Simulation summary

Task: estimate the PBEsol result for kyanite (Al2SiO5) (P-1) (-3% uniaxial strain along [001]).
Answer: volume 9.1 Å³ per atom
In the lab, unstrained Al2SiO5 (P-1) shows a volume of 9.17 Å³/atom (diffraction).

Q: What does MACE-MPA-0 (machine-learned potential) give for Pb3Se2Te (C2/c) (-1.6% biaxial strain in the (100) plane)?
A: The volume is 31.5 Å³ per atom.

Q: What does SevenNet-l3i5+D3(BJ) (machine-learned potential) give for Ag$_{7}$LiO$_{4}$ (C2/m) (+3% biaxial strain in the (100) plane) (remark: doubtful: it relaxed to a cell whose proportions differ from the given one's by over 8%)?
A: The volume is 17.3 Å³ per atom.

Q: What does r2SCAN give for tetragonal tungsten disilicide?
A: The volume is 13.5 Å³ per atom.
As measured, it has a volume of 13.48 Å³/atom (diffraction).

Task: estimate the PBEsol result for cubic CdO$_{6}$Sr$_{2}$W.
Answer: volume 13.8 Å³ per atom

Q: What does PET-OMat-S+D3(BJ) (machine-learned potential) give for HfSSe (P2/m) (+1% uniaxial strain along [001])?
A: The volume is 23.1 Å³ per atom.

Task: estimate the PBE result for AuCuSn$_{8}$ (C222) (-0.5% uniaxial strain along [010]) (remark: doubtful: the k-mesh, or the interpolation on it, may be too coarse).
Answer: volume 25.4 Å³ per atom

Task: estimate the PBE result for rock salt strontium sulfide (Fm$\bar{3}$m).
Answer: volume 27.9 Å³ per atom
As measured, SrS (Fm-3m) has a volume of 27.14 Å³/atom (diffraction).

Q: What does PBE give for potassium tantalate (KTaO$_{3}$) (Pm$\bar{3}$m) (+0.8% biaxial strain in the (111) plane)?
A: The volume is 13.0 Å³ per atom.
When unstrained KTaO3 (Pm-3m) is measured, the volume is 12.69 Å³/atom (298 K, diffraction).

Task: estimate the PBEsol result for Co$_{3}$PbSi$_{2}$Ti$_{3}$ (P$\bar{6}$2m).
Answer: volume 14.1 Å³ per atom

Q: What does r2SCAN give for GeSiCSn (Pmm2)?
A: The volume is 18.0 Å³ per atom.

Q: What does PBEsol give for CrS$_{4}$Ta (Cmmm)?
A: The volume is 18.4 Å³ per atom.

Task: estimate the PBE result for chromium niobate (CrNbO$_{4}$) (Cmmm) (+0.75% uniaxial strain along [010]).
Answer: volume 11.1 Å³ per atom

Task: estimate the SevenNet-l3i5+D3(BJ) (machine-learned potential) result for ordered W$_{0.5}$Mo$_{0.5}$Se$_{2}$ (P2$_{1}$/m).
Answer: volume 20.5 Å³ per atom

Task: estimate the PBE result for LiNbO3 (C2/m).
Answer: volume 12.5 Å³ per atom
When LiNbO3 (R3c) is measured, the volume is 10.62 Å³/atom (diffraction).

Q: What does PBEsol give for AsBIn$_{2}$P$_{2}$ (Imm2)?
A: The volume is 20.8 Å³ per atom.

Q: What does LDA give for NiPtSi$_{2}$ (Pmc2$_{1}$)?
A: The volume is 13.1 Å³ per atom.

Q: What does PBE give for Ni$_{2}$Si$_{4}$TiW (P2/m) (at 8 GPa)?
A: The volume is 12.8 Å³ per atom.

Q: What does PBEsol give for BiP$_{6}$ (C2/m)?
A: The volume is 18.4 Å³ per atom.

Task: estimate the PBEsol result for As$_{2}$BGa (R3m) (+1.5% biaxial strain in the (0001) plane).
Answer: volume 18.6 Å³ per atom

Task: estimate the PBE+D3 result for Mg2GeSiN4 (Pc).
Answer: volume 11.5 Å³ per atom

Q: What does optB88-vdW give for S$_{2}$Se$_{4}$Sn$_{3}$ (C2/m) (+1% biaxial strain in the (100) plane)?
A: The volume is 26.8 Å³ per atom.

Task: estimate the PBE result for Pb2Sn4SSe5 (Cm) (-1.5% uniaxial strain along [001]).
Answer: volume 28.1 Å³ per atom

Task: estimate the WC result for ordered KTa$_{0.5}$Nb$_{0.5}$O$_{3}$ (P4/mmm).
Answer: volume 12.7 Å³ per atom

Q: What does r²SCAN+D4 give for Bi$_{5}$Sb$_{3}$ (R3m) (-1.6% uniaxial strain along [11-20])?
A: The volume is 34.1 Å³ per atom.

Task: estimate the PBEsol result for YbPd2Pb2 (I4/mmm) (at 4.5 GPa).
Answer: volume 22.9 Å³ per atom

Task: estimate the PET-OMat-S (machine-learned potential) result for ordered W$_{0.5}$Mo$_{0.5}$O$_{3}$ (P4cc) (+2% biaxial strain in the (110) plane).
Answer: volume 14.7 Å³ per atom

Q: What does LDA give for Ti2GeO2 (I-4m2)?
A: The volume is 15.3 Å³ per atom.

Task: estimate the LDA result for RuNiAl2 (P4/mmm).
Answer: volume 12.2 Å³ per atom

Task: estimate the r2SCAN result for N$_{5}$Ta$_{3}$Ti$_{2}$ (R$\bar{3}$m) (at 20 GPa).
Answer: volume 9.6 Å³ per atom

Q: What does PET-OMAD-S+D3(BJ) (machine-learned potential) give for Bi$_{2}$CaMg$_{2}$ (P$\bar{3}$m1)?
A: The volume is 27.9 Å³ per atom.
In experiments on Bi2CaMg2 (P-3m1), the volume is 29.57 Å³/atom (173 K, diffraction).

Task: estimate the PET-OMat-S+D3(BJ) (machine-learned potential) result for WS2 (P63/mmc).
Answer: volume 17.6 Å³ per atom
In the lab, WS2 (P63/mmc) shows a volume of 17.68 Å³/atom (diffraction).